First-principles data

GGA-PBEsol run on Cu3AgIn4Te8 (Cm) finished: E_form = -0.18 eV atom⁻¹
r²SCAN run on AlPt2Mn (110) (P4/mmm, no. 123), 16.1 Å film (remark: not the ground state) finished: net magnetic moment μ = 1.11 Bohr magnetons per atom
r2SCANh run on lithium metaniobate (Pm, no. 6), F_{O} (2-fold site), 1 in 18 finished: theoretical width of the largest electronic gap close to EF = 2.998 eV, theoretical gap between the highest occupied and lowest unoccupied levels = 0.000 eV; vs expt.: undoped LiNbO3 (R3c): band gap 4.0 eV (approximate)
GGA-PBEsol run on MgZnSi2O6 (C2/c), (110) surface, 12.9 Å film finished: EA = 3.65 eV
DFT-LDA run on SnCu2Br6, Sn_{Cu}× in a sheet, 36-atom cell (remark: doubtful) finished: workfunction = 5.74 eV
GGA-PBEsol run on rhombohedral divanadium trioxide (11-20), 7.2 Å film (remark: doubtful: the cells may be in different spin or electronic states, so their differences needn't come from the stated change) finished: net magnetic moment μ = 0.13 Bohr magnetons per atom
HSE run on InBaP (P4/nmm, no. 129), V_{In}×, 24-atom cell, from the pure elements (remark: doubtful: it includes the strain energy of another functional's geometry) finished: energy of formation = 1.71 eV
r²SCAN run on WV2 (Fd-3m, no. 227), Mo_{V}, 1 in 16 finished: a = 6.983 Å, ⟨dNN⟩ (dopant site, 6-fold coordination) = 2.480 Å, relative change in volume per atom = 0.922 %
r2SCAN+D3(BJ) run on N2H3I3 (P2_1/m, no. 11), V_{I}× (site 2 of 3), 32-atom cell finished: total spin moment ms of the cell = 1 Bohr magnetons, largest atomic spin magnetic moment = 0.622 Bohr magnetons
GGA-PBEsol run on NiSe2 (I41/amd), Pt substituting for Ni, 1 in 8 finished: a = 6.956 Å, lattice constant c = 9.813 Å, ⟨dNN⟩ (dopant site, 6-fold coordination) = 2.484 Å, relative change in volume per atom = 3.425 %
HSE run on CuIrCa4 (001) (C2/c, no. 15), 10.6 Å film finished: average DOS within approximately ±0.2 eV of the Fermi level = 0.530 states/eV per atom
r²SCAN run on GaAuTe2 (I-42d, no. 122) (remark: doubtful: the k-points may have missed a band edge, or a crossing of bands) finished: theoretical gap between the highest occupied and lowest unoccupied levels = 0.018 eV
CHGNet 0.3.0 (machine-learned potential) run on PbCoRuO6 (P312, no. 149) (remark: without LO-TO splitting) finished: highest Γ-point phonon frequency = 465 1/cm
r²SCAN run on TaInSr2O6 (C2/m, no. 12), Li_{i}×, 30-atom cell finished: theoretical width of the largest electronic gap close to EF = 4.174 eV, theoretical gap between the highest occupied and lowest unoccupied levels = 0.000 eV; vs expt.: undoped TaInSr2O6 (P21/c): band gap 3.84 eV (powder, diffuse reflectance)
GGA-PBEsol run on Nb6CP2 (C2/m, no. 12) finished: Debye temperature derived from elastic moduli = 507.9 K
r²SCAN run on Rb2Zn2OS2 (C2/m), neutral S interstitial, 28-atom cell, from the pure elements finished: energy of formation = 1.48 eV
r²SCAN run on Pd2Ta, (001)-oriented film, about 12 Å thick, with Pt for the outermost Pd finished: average DOS within approximately ±0.2 eV of the Fermi level = 0.644 states/eV per atom
HSE run on AuBa2N (11-20) (R-3m, no. 166), 14.0 Å film finished: EA = 1.90 eV
SCAN+rVV10 run on Sn2CaO4 (Imma, no. 74), Sb_{Sn} (6-fold site), 1 in 8 (remark: doubtful: it includes the strain energy of another functional's geometry) finished: substitution energy E_sub = 1.94 eV
HSE12 run on GaCu2La2 (P4/mbm, no. 127), Ge_{Ga}, 1 in 6 finished: average DOS within approximately ±0.4 eV of the Fermi level = 0.491 states/eV per atom
r²SCAN run on Bi2La6AsTe3 (P-1, no. 2) finished: a = 4.584 Å, cell parameter along the b axis = 9.234 Å, lattice constant c = 10.29 Å
HSE run on Ti4N3 (Cmmm, no. 65), V_{Ti}× (4-fold site), 28-atom cell, N-rich (remark: doubtful: it includes the strain energy of another functional's geometry) finished: energy of formation = 0.04 eV
GGA-PBEsol run on Rh4Sc (C2/m, no. 12), Lu_{Sc}, 1 in 6 finished: average DOS within approximately ±0.4 eV of the Fermi level = 1.051 states/eV per atom
r2SCAN+SOC run on Mo3W4C7 (P-6m2, no. 187) finished: average DOS within approximately ±0.4 eV of the Fermi level = 0.176 states/eV per atom